First-principles data

rock-salt ZrC (space group Fm-3m)
functional: PBEsol
cell volume per atom: 12.7 Å³/atom
measured: volume 12.98 Å³/atom (298 K, diffraction)

ordered Ga0.5Al0.5Sb (space group R-3m)
functional: PET-OMAD-S (machine-learned potential)
C44: 41.12 GPa
ν_VRH: 0.357
longitudinal sound velocity v_l (polycrystalline): 3.740 km s⁻¹
polycrystalline shear wave velocity: 1.764 km s⁻¹
θ_D from the mean sound velocity: 207.3 K

Hf2 Ni3 S2 (space group R-3m)
functional: PET-OMat-S (machine-learned potential)
bulk modulus K: 136 GPa

Al2 Ni1 Pt1 (space group P4/mmm)
functional: LDA
cell volume per atom: 12.8 Å³/atom

Cu1 Nb1 (space group P63/mmc)
functional: PBEsol
lowest optical phonon frequency at Γ (imaginary shown as negative): 139.1 cm-1

C3 Hf1 Zr2 (space group I4/mmm)
functional: r2SCAN
density of states within about 0.2 eV of the Fermi energy: 0.122 states/eV per atom

C49 TiSi2
functional: PBEsol
cell length a: 3.517 angstrom
lattice constant b: 13.35 angstrom
unit cell dimension c: 3.556 angstrom
ρ_calc: 4.139 g/cc
average nearest-neighbor distance ⟨d_NN⟩: 2.486 angstrom
measured: density 3.85 g/cm³ (C49, X-ray); TiSi2 (Cmcm): a = 3.55, b = 13.49, c = 3.55 Å (film, X-ray diffraction, on the paper's own axes)

MgCu2-type SrAl2
functional: r2SCAN
cell volume per atom: 23.5 Å³/atom

C3 Nb2 Si2 (space group I4/mmm)
functional: SevenNet-0 (machine-learned potential)
ΔE_f: 0.25 eV/atom

B1 N1 (space group Fmm2), +1% (010) biaxial strain
functional: rev-vdW-DF2
longest N–neighbour distance in the first coordination sphere: 1.465 angstrom
strain along the (010) plane normal: 0.073 %

Al3 Co1 Cu1 (space group P3m1)
functional: PBEsol
density of states within about 0.2 eV of the Fermi energy: 0.275 states/eV per atom
shear modulus (VRH average): 88.02 GPa
polycrystalline Young's modulus (Hill): 216.6 GPa
C11: 245.4 GPa
C12: 84.00 GPa
C13: 63.69 GPa

wurtzite GaN (space group P63mc), -2% biaxial strain in the (0001) plane
functional: Tersoff (force field)
cell volume per atom: 11.1 Å³/atom
measured: unstrained GaN (P63mc): volume 11.52 Å³/atom (diffraction)